Simulation summary

Formula & Space group & System & Functional & Volume [Å³/atom] & lab value \\
\hline
Al$_2$NP & #160 & - & GGA-PBE & 15.3 & - \\
WAl3 & I4/mmm & - & PET-MAD-S 1.6 (machine-learned potential) & 14.9 & - \\
L12 AuCu$_3$ & #221 & 8 GPa & EAM (force field) & 12.6 & AuCu3 (Pm-3m) at ambient pressure: volume 13.08 Å³/atom (diffraction) \\
YAlB$_2$N$_4$ & #156 & - & PBE+D3(BJ) & 9.5 & - \\
InGa$_2$AlSb$_4$ & #8 & - & PET-MAD-S 1.6 (machine-learned potential) & 30.6 & - \\
CaCdZnSb$_2$ & #156 & - & GGA-PBE & 28.0 & - \\
calcium sulfate & #31 & - & GGA-PBEsol & 12.8 & CaSO4 (Cmcm): volume 12.72 Å³/atom (diffraction) \\
PtCo$_2$NiSi$_8$ & #12 & - & r²SCAN & 13.3 & - \\
AlBP$_2$ & #187 & - & PBE+D3 & 23.9 & - \\
MnP-type nickel germanide & - & biaxial ε$_∥$ = +1.6%, (001) plane & GGA-PBE & 13.9 & unstrained NiGe (Pnma): volume 13.40 Å³/atom (diffraction) \\
WVP$_2$Cl$_2$ & #187 & - & rev-vdW-DF2 & 16.7 & - \\
Pb$_2$SeTe & #115 & - & GGA-PBE & 44.9 & - \\